First-principles data

In experiments on FeSO4·H2O (C2/c), the bulk modulus is 45.2 GPa (high-pressure XRD).
Q: What does LAK, Reuss's bound, as under hydrostatic pressure give for szomolnokite (FeSO₄·H₂O) (C2/c)?
A: The bulk elastic modulus is 50 GPa.

Experimentally, VNaSi2O6 (C2/c) has a bulk modulus of 114.7 GPa (single crystal, single-crystal XRD in diamond-anvil cell to 11 GPa).
Task: estimate the PBE0 result for VNaSi₂O₆ (C2/c).
Answer: bulk elastic modulus 121 GPa

As measured, SrSe (Fm-3m) has a bulk modulus of 45 GPa (powder, high-pressure X-ray diffraction).
Task: estimate the AFQMC, under hydrostatic pressure result for rock-salt SrSe (Fm3̄m) (lattice parameters and atomic positions from r2SCAN+rVV10) (remark: in a supercell of 8 atoms, carried to the infinite crystal by the RPA).
Answer: bulk elastic modulus 46 GPa

Experiment gives TbB4 (P4/mbm) a bulk modulus of 176.1 GPa (powder, 295 K, diamond-cell XRD to 10 GPa).
Task: estimate the LAK result for TbB₄ (P4/mbm).
Answer: bulk elastic modulus 187 GPa